- Lu (space group P63/mmc), (11-20) surface, 5.3 Å film: DFT-PBE WF 3.0 eV; vs measured: Lu (P63/mmc): work function 3.3 eV (experimental value quoted from Michaelson's 1977 compilation)
- CoNiGeSi(100) surface (space group P21), 4.5 Å thick film: DFT-PBE WF 4.5 eV
- GeBi2S2Te2, atomically thin sheet: DFT-PBE (remark: doubtful) E_vac − E_CBM 5.1 eV
- In2Ga4P3Sb3 (space group Pmm2), Cd substitutional on In, 1-in-4 replacement: DFT-PBEsol mean density of states in a window of roughly ±0.4 eV centred on EF 0.103 states/eV per atom